{"formula": "triclinic Sn2(AsO4)(PO4)(OH)2·2H2O", "sg": "P1", "xc": "r2SCAN", "elastic shear modulus [GPa]": 26, "Young's modulus (Y) [GPa]": 66}
{"formula": "monoclinic Ca2SiS4", "sg": "P2_1", "xc": "an estimate of Ce³⁺'s light (PBEsol ΔSCF and a learned potential's force constants, scaled to measurement)", "estimated E_em (Ce³⁺, 5d→4f) [eV]": 2.57}